Computed values

According to PW91, Ta substituting for Hf (Ta$_{\mathrm{Hf}}$) in Os$_2$Hf Laves phase (1/12 substitution) has an electronic density of states near the Fermi level (within about 0.4 eV) of 0.888 states/eV per atom.
At the LDA level, a 2D form of rhombohedral tungsten disulphide (4L) (remark: doubtful) shows an electron affinity χ of 4.2 eV.
According to RPBE, ScGeSbTe$_4$ (R3m) has an electronic density of states near the Fermi level (within about 0.4 eV) of 0.130 states/eV per atom.
At the LDA level, a (010)-oriented surface of SnGeS$_2$ (Cm) (film 5.8 angstroms in thickness) shows a surface energy γ of 0.5 J m-2.
At the SevenNet-l3i5 (machine-learned potential) level, AlNiLaSb (Pmn2$_1$) shows a bulk modulus of 65 GPa.
At the PBEsol level, AlGa$_4$PAs$_4$ (Imm2) shows a harmonic average of the effective mass of holes over crystal directions of 0.138 m_e, a G$_H$ of 44.04 GPa, an isotropic Young's modulus in the Voigt–Reuss–Hill (VRH) scheme of 110.0 GPa, a Poisson's ratio (Hill) of 0.249 and a calculated Vickers hardness (empirical relation) of 6.650 GPa.
According to PBE+D3, a neutral Al vacancy defect (v$_{\mathrm{Al}}$) (next to 1 Al and 3 Se) in a sheet of Al$_2$SeS (36-atom host supercell) (remark: doubtful) has an E$_{vac}$ − E$_F$ of 5.5 eV.
At the PBE level, Se substituting for Br (Se$_{\mathrm{Br}}$) in K$_2$PtBr$_4$ (potassium tetrabromoplatinate) (P4/mmm) (+2.4% biaxial strain in the (001) plane (indexed on the ordered cell), 12.5% Se doping) shows a total spin moment per cell of 1 μ_B and a highest spin magnetic moment among all atomic sites of 0.274 μ_B.
At the rev-vdW-DF2 level, rock-salt zirconium mononitride (remark: doubtful: it includes the strain energy of another functional's geometry) shows a heat of formation of -1.9 eV atom⁻¹. As measured, it has a formation enthalpy of -87 kcal/mol (298 K).
According to PBEsol, a (11$\bar{2}$0)-oriented surface of SrBaNF (R3m) (film 5.8 angstroms in thickness) has an E$_{vac}$ − E$_{VBM}$ of 2.2 eV.
At the PBEsol level, a slab cut parallel to the (0001) plane of VSi$_2$ (vanadium disilicide) (approximately 8 Å thick, with Ta on the outermost V sites) shows an E$_{vac}$ − E$_F$ of 3.9 eV.
At the PBEsol level, a (10$\bar{1}$0)-oriented surface of SiC (carborundum) (P6$_3$/mmc) (film 12.4 angstroms in thickness) shows an electronic density of states near the Fermi level (within about 0.2 eV) of 0.367 states/eV per atom.
According to MACE-MPA-0 (machine-learned potential), SnNiCu$_2$ (Pmn2$_1$) has a G$_H$ of 44.02 GPa and an isotropic Young's modulus in the Voigt–Reuss–Hill (VRH) scheme of 118.3 GPa.
According to PBE, the (110) surface of FeNi2 (I4/mmm) (7.1 Å film) has an E$_{vac}$ − E$_F$ of 4.6 eV.
According to SevenNet-0 (machine-learned potential), Zr$_2$SrBaO$_6$ (I$\bar{4}$2m) has a cell volume per atom of 15 Å³ per atom.
At the PBEsol level, the (11-20) surface of ZnGeN2 (R3m) (9.6 Å film) shows a surface energy γ of 1.3 J m-2.
At the PBEsol level, a neutral Ag interstitial in Au2Ag (Immm) (27-atom cell) shows an electronic density of states near the Fermi level (within about 0.4 eV) of 0.281 states/eV per atom.
At the r2SCAN level, a (100)-oriented surface of body-centered tetragonal zinc(II) oxide (film 8.3 angstroms in thickness) shows an E$_{vac}$ − E$_{VBM}$ of 5.7 eV. Experiment gives ZnO (P63mc) an ionisation energy of 7.4 eV.
According to PBE, Si$_4$Ge$_3$Sn (P3m1) has an electronic density of states near the Fermi level (within about 0.4 eV) of 0.081 states/eV per atom.
According to PBE, the (001) surface of marcasite FeTe2 (Pnnm) (5.8 Å film) (remark: doubtful: it includes the strain energy of another functional's geometry) has a surface energy γ of 1.4 J m-2.
According to PBE, Al substituting for Si (Al$_{\mathrm{Si}}$) (site 3 of 5) in GeSi$_5$ (P2/m) (1/20 substitution) has a lattice parameter along the a axis of 6.760 Å, a lattice parameter b of 3.905 Å, a c-axis lattice parameter of 9.613 Å, a ⟨d⟩ from the doped site to its 4 NNs of 2.444 Å and a relative change in volume per atom of 1.175 %.
At the revPBE+D3(BJ) level, a neutral Si vacancy defect (v$_{\mathrm{Si}}$) (site 4 of 4) in SnSi$_4$C$_5$ (Cm) (30-atom supercell, elemental reference states) (remark: doubtful: it includes the strain energy of another functional's geometry) shows a defect formation energy of 8.1 eV.
At the PBEsol level, Al substituting for Si (Al$_{\mathrm{Si}}$) (next to 4 Ge) in Sn$_2$Si$_4$C$_3$Ge$_3$ (Pmm2) (1/8 substitution) shows a lattice parameter along the a axis of 3.570 Å, a lattice parameter b of 11.22 Å, a c-axis lattice parameter of 5.137 Å, a ⟨d⟩ from the doped site to its 4 NNs of 2.386 Å and a relative change in volume per atom of 0.434 %.
According to PBE0@PBE, the (11-20) surface of MgSiN2 (P3m1) (9.3 Å film) has a calculated smallest direct gap of 3.727 eV. In the lab, MgSiN2 (Pna21) shows a smallest direct gap of 6.35 eV (film, optical transmittance).